DFT results

Within r2SCAN+rVV10, LiLuS2 (I41/amd) is found to have a computed band gap of 2.28 eV.
TiW4C5 (R3m) was studied in r²SCAN, where its shear modulus equals 271 GPa and its Young's modulus equals 654 GPa.
Within PBE, 413 MAX phase AlTi4N3 is found to have a volume of 11.4 Å³/atom. Experimentally, it has a volume of 11.33 Å³/atom (diffraction).
La2Pt3Si5 (Ibam) was studied in r²SCAN, where its density equals 9.22 g/cm³, its energy above competing phases equals -28 meV/atom, its cohesive energy equals 5.89 eV/atom and its states at Fermi level equals 0.27 per eV per atom.